First-principles data

MoPt2-type Pt2V by DFT (PBEsol) => cell volume per atom 14.2 Å^3/atom [measured: volume = 14.39 Å³/atom (diffraction)]
MgSO (space group R3m, #160) by vdW-DF => cell volume per atom 15.7 Å^3/atom
WVS2Se2 (space group P3m1), at 1.5 GPa by PBE+D3(BJ) => cell volume per atom 17.8 Å^3/atom
GeZrO3 (space group Pm-3m, #221) by LAK => cell volume per atom 14.3 Å^3/atom
Sc2O2Te (space group I4/mmm) by DFT (PBEsol) => cell volume per atom 15.9 Å^3/atom
yttrium orthoaluminate (space group R-3c, #167) by DFT (PBE) => cell volume per atom 10.4 Å^3/atom [measured: YAlO3 (P63/mmc): volume = 12.34 Å³/atom (diffraction)]
strontium titanate (space group P4mm, #99) by DFT (PBEsol) => cell volume per atom 11.9 Å^3/atom [measured: SrTiO3 (Pm-3m): volume = 11.85 Å³/atom (diffraction)]
InNaO (space group P4/mmm) by SevenNet-l3i5 (machine-learned potential) => cell volume per atom 16.5 Å^3/atom
indium antimonide, +0.5% uniaxial strain along [111] by PET-MAD-S 1.6 (machine-learned potential) => cell volume per atom 35.1 Å^3/atom [measured: unstrained InSb (F-43m): volume = 34.12 Å³/atom (diffraction)]
Ti2CaBaO6 (space group P4mm, #99), -1% uniaxial strain along [110] by rigid-ion Morse (force field) (remark: doubtful: it relaxed to a cell whose proportions differ from the given one's by over 8%) => cell volume per atom 12.1 Å^3/atom
NbTaP2 (space group Imm2, #44), +1.5% uniaxial strain along [010] by PET-MAD-S 1.6 (machine-learned potential) => cell volume per atom 15.9 Å^3/atom
MoIrO4 (space group Cmmm, #65), at 10 GPa by PET-OMat-S (machine-learned potential) (remark: not the ground state) => cell volume per atom 11.0 Å^3/atom
Ta2ScLuO8 (space group C2, #5), -2% biaxial strain in the (001) plane by DFT (PBE) => cell volume per atom 11.5 Å^3/atom
AgAuSn2 (space group P-3m1) by DFT (PBE) => cell volume per atom 23.9 Å^3/atom
rocksalt indium arsenide by PBE+D3(BJ) => cell volume per atom 22.9 Å^3/atom [measured: InAs (F-43m): volume = 27.79 Å³/atom (diffraction)]
rhombohedral AgBiSe2 (space group R-3m), +2.4% uniaxial strain along [11-20] by MACE-MPA-0 (machine-learned potential) => cell volume per atom 25.5 Å^3/atom [measured: unstrained AgBiSe2 (R-3m): volume = 24.77 Å³/atom (diffraction)]
FeNi3 (space group Fm-3m, #225) by MACE-MPA-0 (machine-learned potential) => cell volume per atom 11.2 Å^3/atom [measured: FeNi3 (Pm-3m): volume = 11.14 Å³/atom (diffraction)]
Ti2HfBa3O9 (space group Amm2, #38), +2% uniaxial strain along [001] by MACE-MPA-0 (machine-learned potential) => cell volume per atom 14.1 Å^3/atom
HgMnS2 (space group R3m) by DFT (LDA) (remark: not the ground state) => cell volume per atom 22.3 Å^3/atom
cubic perovskite barium zirconate by SevenNet-l3i5 (machine-learned potential) => cell volume per atom 15.4 Å^3/atom [measured: volume = 14.73 Å³/atom (diffraction)]
Os2CdZn4Ga (space group R-3m), at 16 GPa by PET-OMAD-S (machine-learned potential) => cell volume per atom 13.1 Å^3/atom
tungsten triselenide (space group P4/nmm, #129) by DFT (PBEsol) (remark: doubtful: it relaxed to a cell whose proportions differ from the given one's by over 8%) => cell volume per atom 32.9 Å^3/atom
WMoGe2Si2 (space group Amm2), +2% biaxial strain in the (001) plane by PET-OMAD-S (machine-learned potential) => cell volume per atom 14.5 Å^3/atom
Ga2InPAs2 (space group P3m1, #156), +2% uniaxial strain along [11-20] by PET-OMat-S (machine-learned potential) => cell volume per atom 25.0 Å^3/atom